Simulation summary

Calculations on LaNi4Ge (Cmmm) with HSE12s+SOC yield a calculated VBM–CBM gap of 0.00 eV.
Calculations on Ba$_{2}$MgAs$_{2}$ (Cmc2$_{1}$) with DFT-PBEsol yield a bulk modulus B of 38 GPa.
Calculations on Hf$_{4}$P (Pm$\bar{3}$m) with DFT (LDA) yield a formation enthalpy of -0.18 eV/atom.
Calculations on SrMn$_{2}$Cl$_{6}$ (P$\bar{3}$1m) with BEEF-vdW (remark: doubtful) yield an effective mass of electrons of 3.61 m_0.
With DFT-HSE06, we obtain for Nb$_{2}$PdSi$_{2}$ (Immm) (+0.75% uniaxial strain parallel to [100]) an average volume per atom of 15.1 Å3/atom.
Measurements on CO2 (alpha-CO2 (cubic), Pa-3) find a highest zone-centre phonon of 2344 cm⁻¹ (film, 65 K, infrared transmission spectroscopy). Calculations on CO$_{2}$ (R$\bar{3}$c) (under 1 GPa) with HSE06+D3(BJ) (remark: without LO-TO splitting) yield a highest optical phonon frequency at Γ of 2452 cm⁻¹.
Experiment gives unstrained Mg0.25Cd0.75 (DO_19, P63/mmc) a band gap of 0 eV (a metal, no gap). With DFT-r2SCAN, we obtain for ordered Mg$_{0.25}$Cd$_{0.75}$ (Pm$\bar{3}$m) (with the lattice vectors of MgIn$_{3}$) a calculated VBM–CBM gap of 0.00 eV.
Calculations on SrCaS4 (P2/c) with HSEsol yield a bulk modulus B of 48 GPa.
Calculations on Ti4AuC2S (P-6m2) with DFT-HSE06 yield a calculated VBM–CBM gap of 0.00 eV.
With PET-OMat-S (machine-learned potential), we obtain for YScPd$_{2}$ (Fm$\bar{3}$m) an average volume per atom of 20.0 Å3/atom.
Calculations on Zr$_{3}$NbN$_{4}$ (I4/mmm) with r2SCAN+SOC yield an average volume per atom of 11.7 Å3/atom.
Calculations on In2Al4N3Sb3 (P3m1) with HISS yield a calculated VBM–CBM gap of 0.00 eV.
With DFT-HSE06, we obtain for ordered Ga$_{0.25}$In$_{0.75}$As (P$\bar{3}$m1) a formation enthalpy of -0.03 eV/atom.
With vdW-DF-C09, we obtain for ZrTi (P-6m2) (1 + 1 superlattice) a DOS within ~0.4 eV of E$_{F}$ of 1.269 states/eV per atom.
With DFT (LDA), we obtain for HfZrNbTe6 (P3m1) a DOS within ~0.2 eV of E$_{F}$ of 0.496 states/eV per atom.
When Ga0.8Al0.2As (alloy, F-43m) is measured, the band gap is 1.76 eV (film, low temperature, -400 mV bias, photocurrent onset). Calculations on ordered Ga$_{0.8}$Al$_{0.2}$As (Imm2) with DFT-HSE06 yield a calculated VBM–CBM gap of 1.62 eV.